Computed values

r2SCAN+rVV10 run on KLi3TiSe4 (P-43m) finished: calculated bandgap = 2.59 eV
r²SCAN run on rhombohedral BiI₃ finished: electronic dielectric constant = 6.01; vs experiment: electronic permittivity = 7.1 (in the basal plane)
r2SCAN+rVV10 run on ThZnGa (Immm) finished: E_form = -0.54 eV per atom
HSE06 run on double perovskite Ba₂CdTeO₆ finished: E_form = -1.98 eV per atom
r²SCAN run on Ta₂BS₂ (P3̄m1), wavelength: 633, thickness: 10 finished: smallest eigenvalue of the plasma frequency tensor = 0.73 eV, optical reflectance for 633 nm light = 22 %, plasmonic figure of merit −ε′/ε″ at 633 nm = 0.00, L* colour parameter = 57, color coordinate a* = -2, color coordinate b* = -9
DD-RSH-CAM with spin-orbit coupling run on 1T-HfS2 (P-3m1) finished: calculated DD-RSH-CAM minimum direct gap minus fundamental gap = 0.93 eV
r²SCAN run on YAuSi (P6₃/mmc) finished: spin polarization of the current (negative for minority spin) = 0.0 %, min. plasma freq. over all directions = 3.05 eV, maximum directional plasma frequency ω_p,max = 3.81 eV, product of bulk resistivity and electron mean free path = 21.1 10⁻¹⁶ Ω m², best-axis resistivity scaling figure of merit ρ_0 × λ = 20.5 10⁻¹⁶ Ω m², product of bulk resistivity and mean free path along the least favourable axis = 21.4 10⁻¹⁶ Ω m²
r2SCAN+U run on perovskite InCrO₃ finished: cell volume per atom = 10.5 Å³ per atom
HSE06 run on TiSnO₄ (Pnc2) finished: calculated bandgap = 4.71 eV
HSE06 run on Sn₂SeS (Pmc2₁) finished: calculated bandgap = 1.03 eV
r²SCAN run on YbGa (Pm3̄m) finished: crystal density = 8.93 g/cm^3, energy relative to competing phases = 10 meV atom⁻¹, energy of cohesion = 3.04 eV per atom, electronic density of states at the Fermi level N(E_F) = 0.82 per eV per atom
r²SCAN run on Ca₂RhH₆ (P4/mmm) finished: crystal density = 3.39 g/cm^3, energy relative to competing phases = -4 meV atom⁻¹, energy of cohesion = 3.27 eV per atom, electronic density of states at the Fermi level N(E_F) = 0.05 per eV per atom
r2SCAN+rVV10 run on HgNbS₂ (P6̄m2) finished: net magnetization = 0.00 μB/atom
HSE06 run on Cs₃PdH₄F (P4/mmm) finished: calculated bandgap = 2.95 eV
r2SCANh run on KSeO2F (Pc) finished: calculated bandgap = 3.98 eV
r²SCAN run on CaNi₂P₂ (I4/mmm) finished: crystal density = 5.17 g/cm^3, energy relative to competing phases = -48 meV atom⁻¹, energy of cohesion = 4.56 eV per atom, electronic density of states at the Fermi level N(E_F) = 0.41 per eV per atom
r²SCAN run on HfTaNb4 (P2/m) finished: calculated bandgap = 0.00 eV
r2SCAN+rVV10 run on TaOCl₃ (Immm) finished: static k value = 20.9
r²SCAN run on Ba₂AgPH₂ (P6₃/mmc) finished: net magnetization = 0.00 μB/atom
r²SCAN run on BaCd₂Ge₂ (I4/mmm) finished: crystal density = 6.71 g/cm^3, energy relative to competing phases = -11 meV atom⁻¹, energy of cohesion = 2.81 eV per atom, electronic density of states at the Fermi level N(E_F) = 0.17 per eV per atom
a learned potential, harmonic, on a structure that the potential relaxed and DFT didn't run on TiNb₂Ge₂ (P4/mbm), element: Ge finished: frequency of the softest zone-centre optic mode with a machine-learning interatomic potential (negative when imaginary) = 116 cm⁻¹, highest zone-centre mode wavenumber from an ML force field neglecting LO/TO splitting = 328 cm⁻¹, lowest vibrational wavenumber among modes that double the unit cell (machine-learned force field, negative when imaginary) = 85 cm⁻¹, frequency of the most unstable phonon mode with a machine-learned interatomic potential (negative, or 0 if all modes are stable) = 0 cm⁻¹, upper limit of the phonon spectrum predicted by an ML potential = 328 cm⁻¹, ⟨ω_ph⟩ (ML potential) = 210 cm⁻¹
r²SCAN run on Rh₂FeAl (Fm3̄m) finished: cell volume per atom = 13.3 Å³ per atom
r²SCAN run on Mg₆SbPN₂ (P4/mmm) finished: electron band mass = 0.29 m0
r2SCAN+rVV10 run on NaCrTe₂ (P3̄m1) (remark: the magnetic order is undecided) finished: maximum atomic magnetic moment μ_max = 3.19 μB, magnetic polarization J = 0.00 T, E(lowest non-FM order) − E(FM) = -1 meV per magnetic atom; vs experiment: saturation moment per atom = 0.65 μB (single crystal, in a saturating field, 2 K, SQUID magnetometry)
r2SCAN with spin-orbit coupling run on inverse perovskite Ba3PbO (Pm-3m) finished: E_inv (r2SCAN, negative for inverted bands) = -0.76 eV
r²SCAN run on Y₂HgS₄ (Fd3̄m) finished: dn_avg/dP = 2.14 10⁻³ per GPa, maximum stress-optic constant C = 19.94 per TPa, max. AOFM for longitudinal acoustic waves = 1.27 10⁻¹⁵ s³/kg, largest Brillouin scattering figure of merit n⁷p²/ρv = 60.6 10⁻⁹ m² s/kg
r²SCAN run on BaCu₄As₂ (R3̄m) finished: highest Γ-point phonon frequency without LO–TO splitting = 201 cm⁻¹, frequency of the lowest-lying optical mode = 49 cm⁻¹, Ba vibrational wavenumber (in phase with its own images) = 84 cm⁻¹
r²SCAN run on La2CI (P63/mmc) finished: ρ_ph(300 K) along the best-conducting direction (r2SCAN) = 54.03 micro-ohm cm, resistivity anisotropy ρ_max/ρ_min (r2SCAN) = 38.59, phonon contribution to the resistivity at 77 K (Ziman formula, r2SCAN meta-GGA) = 12.54 micro-ohm cm, r2SCAN phonon-limited TCR at room temperature = 0.37 % per K, Drude relaxation time at room temperature (r2SCAN) = 7.7 fs, ħω_p (r²SCAN) = 2.81 eV
PBE run on CaTc₂Si₂C (P4/mmm) finished: net magnetization = 0.00 μB/atom
r²SCAN run on SrGaGeH (P3m1) finished: ε_elec from r2SCAN = 13.30
r²SCAN run on La₁₇Sc₁₅O₄₈ (P1̄) (remark: without LO-TO splitting) finished: highest-frequency Γ mode without LO–TO splitting = 667 cm⁻¹
PBE run on TiIrGa (Pnma) finished: cell volume per atom = 15.9 Å³ per atom